DFT results

Ta₃HfSi₂ (Fmm2, orthorhombic), compare: mixture; DFT-PBEsol; volume in PBEsol: 16.31 Å³ per atom; formation energy in PBEsol: -0.646 eV per atom
kotulskite (PdTe) (P6₃/mmc, hexagonal), compare: mixture; DFT-PBEsol; volume in PBEsol: 21.02 Å³ per atom; formation energy in PBEsol: -0.379 eV per atom [observed: volume 21.17 Å³/atom (diffraction), formation enthalpy -37.7 kJ/mol, or -0.195 eV/atom (kotulskite, 298.15 K)]
Mg4RhAg3 (P4/mmm), compare: elements; DFT-PBEsol; volume in PBEsol: 16.86 Å³ per atom; formation energy in PBEsol: -0.303 eV per atom
half-Heusler ScAuSn (F-43m), compare: mixture; DFT-PBEsol; volume in PBEsol: 22.05 Å³ per atom; formation energy in PBEsol: -0.820 eV per atom [observed: volume 22.04 Å³/atom (diffraction)]
Pd₂BaP₄ (I4/mmm, tetragonal), compare: mixture; DFT-PBEsol; volume in PBEsol: 19.44 Å³ per atom; formation energy in PBEsol: -0.742 eV per atom
Au₅Ba (P6/mmm, hexagonal), compare: mixture; DFT-PBEsol; volume in PBEsol: 21.38 Å³ per atom; formation energy in PBEsol: -0.438 eV per atom [observed: volume 21.23 Å³/atom (diffraction)]
Cu₂GeTe₃ (Imm2, orthorhombic), compare: mixture; DFT-PBEsol; volume in PBEsol: 26.17 Å³ per atom; formation energy in PBEsol: -0.051 eV per atom [observed: Cu2GeTe3 (phase not stated): formation enthalpy -92 kJ/mol (298 K, EMF)]
RhCaSb (Pnma, orthorhombic), compare: mixture; DFT-PBEsol; volume in PBEsol: 21.11 Å³ per atom; formation energy in PBEsol: -0.827 eV per atom